Formula	Space group	Case	Functional	Bulk modulus [GPa]	experiment
Ni5AgP	P4/mmm	-	PET-OMat-S (machine-learned potential)	170	-
cubic BaNbO₃	-	at 2 GPa	vdW-DF2	163	-
Mo2IrCo	P4/mmm	-	PBEsol	310	-
Pb₂GeMgTe₄	Cmmm	-	PET-OMat-S (machine-learned potential)	42	-
CdMoIr2	P4/mmm	-	PET-MAD-S 1.6 (machine-learned potential)	197	-
PtCo₄Ni₃	Pmm2	-	PBEsol	239	-
YS	Fm3̄m	on the lattice of LaS	HSE06	40	unstrained YS (Fm-3m): bulk modulus 96.9 GPa (single crystal, sound velocity at 30 MHz)
MnGe₃Te₄	R3̄m	-	MACE-MPA-0 (machine-learned potential)	49	-
Cs₂KInCl₄	Cm	-	PBEsol	12	-
MnFe₇	Im3̄m	-	PET-OMat-S (machine-learned potential)	142	-
SnSeS	P4̄m2	-	r2SCAN+D3(BJ)	28	-
Y₅Cu₄Al	P4/mmm	on the lattice of Sc5Cu4Al	PBEsol	152	-